Simulation summary

fcc Ta by DFT (PBE) (remark: doubtful: the cell is unstable against strain in DFT) => elastic modulus C11 114.4 GPa, elastic modulus C12 228.9 GPa, elastic modulus C44 61.81 GPa
NbReS4, sheet, +4.8% biaxial strain in its plane by DFT (PBEsol) => E_vac − E_CBM 5.07 eV
Ti3GeO8 (Cmmm), -1.2% biaxial strain in the (010) plane by DFT (PBE) => conduction-band effective mass 0.86 mₑ
omeiite (OsAs2) by DFT (PBEsol) => volume 16.9 Å3/atom [experimental value: volume 16.82 Å³/atom (diffraction)]
Zr6BSnSi (P-6) by DFT (PBEsol) => density ρ 6.772 g/cm³, mean nearest-neighbour distance 2.693 Å, lattice constant a 7.442 Å, c lattice constant 3.604 Å, average distance from the Zr site to its first coordination shell 2.983 Å
willemite-II Si3N4, +1% uniaxial strain along [111] by HSE06@PBE => computed smallest valence-to-conduction band gap at the same k-point 5.656 eV [experimental value: unstrained Si3N4 (c (cubic), Fd-3m): band gap 4.8 eV]
B2 AlNi by DFT (PBE) (remark: without LO-TO splitting) => highest-frequency Γ mode without LO–TO splitting 290 cm⁻¹
LuAuSn (F-43m), at 2 GPa by DFT (PBEsol) => volume 23.1 Å3/atom [experimental value: LuAuSn (F-43m) at ambient pressure: volume 23.58 Å³/atom (diffraction)]
hexagonal CdTe by DFT (PBEsol) => bulk modulus B_0 41 GPa [experimental value: CdTe (cubic ZnS type, F-43m): bulk modulus 42 GPa (mean cation polyhedral modulus, equals crystal's by symmetry)]
SnSi7C4Ge4 (P3m1) by DFT (PBEsol) => lattice constant a 3.529 Å, c lattice constant 23.70 Å, density ρ 4.246 g/cm³, mean nearest-neighbour distance 2.067 Å, shortest center-to-vertex distance in the Ge coordination polyhedron 2.274 Å, distance from Ge to its farthest first-shell neighbor 2.385 Å
InGa2AlAs4 (P-4m2), -3.6% uniaxial strain along [100] by r2SCAN meta-GGA => hole effective mass (harmonic mean over directions) 0.138 mₑ, ΔE vs. the undeformed cell 11.31 meV atom⁻¹, uniaxial stress σ (positive in tension) -4.227 GPa
TaSbO5 (I4mm), at 20 GPa by LAK => computed smallest valence-to-conduction band gap at the same k-point 1.644 eV
NiCu4Zn5 (P4/mmm), +1.6% biaxial strain in the (001) plane, other dimensions held by PET-OMat-S (machine-learned potential) => ΔE vs. the undeformed cell 4.670 meV atom⁻¹, mean in-plane stress σ_∥ (positive = tensile) 3.495 GPa
Al8C3Si3 (C2/m) by PET-OMat-S (machine-learned potential) (remark: without LO-TO splitting) => highest-frequency Γ mode without LO–TO splitting 715 cm⁻¹
SnScSbTe4, two-dimensional crystal by HSEsol => computed VBM–CBM gap 0.82 eV
SnC7 (P-43m) by GFN1-xTB (tight binding) => bulk modulus B_0 357 GPa
In2GaAlN4 (I-4) by DFT (PBEsol) => lattice constant a 4.732 Å, c lattice constant 9.280 Å, density ρ 6.111 g/cm³, mean nearest-neighbour distance 1.971 Å, shortest center-to-vertex distance in the N coordination polyhedron 1.899 Å, distance from N to its farthest first-shell neighbor 2.157 Å
Cu2TeSe (P-6m2) by DFT (PBE) => volume 19.1 Å3/atom
In2GaAl3N6 (Cm), +1.5% biaxial strain in the (001) plane by DFT (PBE) => computed smallest valence-to-conduction band gap at the same k-point 1.394 eV
LaNbO4 (P-4m2) by GW (G0W0@PBE) => computed VBM–CBM gap 2.29 eV [experimental value: LaNbO4 (monoclinic fergusonite, C2/c): band gap 4.35 eV (powder, UV-vis diffuse reflectance)]
kieserite-type MgH2SeO5 by SevenNet-l3i5 (machine-learned potential) => volume 11.3 Å3/atom
AgHgAsS3 (Cc), -1.6% biaxial strain in the (010) plane by HSE06@PBE => computed VBM–CBM gap 2.12 eV [experimental value: unstrained AgHgAsS3 (Cc): band gap 1.9 eV (powder)]
Li2MnV3O8 (P63mc) by r2SCAN meta-GGA (remark: doubtful: it includes the strain energy of another functional's geometry) => formation enthalpy -2.52 eV/atom
RbLaTiNbO6 (F-43m), on the lattice of KLaTiNbO6 by DFT (PBE) => near-Fermi-level density of states (DOS, window half-width ≈ 0.2 eV) 0.214 states/eV per atom
Cu2Zn3O5 (Imm2) by DFT (PBEsol) => computed VBM–CBM gap 0.00 eV
CrFePd6 (I4mm), +0.75% uniaxial strain along [110] by SevenNet-0 (machine-learned potential) => ΔE vs. the undeformed cell 0.358 meV atom⁻¹, uniaxial stress σ (positive in tension) 1.007 GPa
MoOS (Cmmm), on the lattice of TiOS by DFT (PBE) => near-Fermi-level density of states (DOS, window half-width ≈ 0.2 eV) 0.647 states/eV per atom
Al2Ru (P-3m1) by DFT (PBEsol) => density ρ 5.833 g/cm³, mean nearest-neighbour distance 2.539 Å, lattice constant a 2.859 Å, c lattice constant 6.236 Å, average of the 12 shortest interatomic distances from the Ru site 2.699 Å [experimental value: Al2Ru (Fddd): density 6.206 g/cm³ (X-ray)]
InGaAlP3 (P3m1) by DFT (PBEsol) => hole effective mass (harmonic mean over directions) 0.228 mₑ
SiGe5N8 (Pm) by revTPSS => computed VBM–CBM gap 2.63 eV
Sr2MnVO6 (P4/mmm) by DFT (PBE) => magnetization M 0.28 Bohr magnetons per atom
FeCoPdMn (Pmmm) by DFT (PBEsol) => mean Fermi speed 3.241 10⁵ m/s, spin polarisation in the vicinity of the Fermi level -53.95 %, largest local spin magnetic moment μ_spin 3.416 Bohr magnetons